Simulation summary

Crystal; Symmetry; Theory; Remark; Net moment [μB/atom]; experiment
ZnNi3La3; Cmcm; r2SCAN meta-GGA; -; 0.00; -
CuGd2RbTe4; Cmcm; r²SCAN+rVV10; -; 0.00; -
ordered Zr0.75Ti0.25O2; P-1; HSE06 hybrid DFT; -; 0.00; -
praseodymium monosilicide; Pnma; r2SCAN meta-GGA; 4f moments left out; 0.00; saturation moment per atom = 1.44 μB (FeB-type orthorhombic, single crystal, 2 K, isothermal magnetisation)
Ga2Mn2S5; P-3m1; r²SCAN+rVV10; -; 0.00; -
Ru2SrB2; I4/mmm; r2SCAN meta-GGA; -; 0.00; -
CaSc2S4; Pnma; r²SCAN+rVV10; -; 0.00; -
InSbO3; Pna21; r2SCAN meta-GGA; -; 0.00; -
PbZn11; I41/amd; r2SCAN meta-GGA; -; 0.00; -
Hf5Ga4; Pnma; r2SCAN meta-GGA; the magnetic order is undecided; 0.08; -
Bi2SbTe3; P-3m1; r²SCAN+D4; -; 0.00; -
SnIn6Mg2; C2/m; r²SCAN+rVV10; -; 0.00; -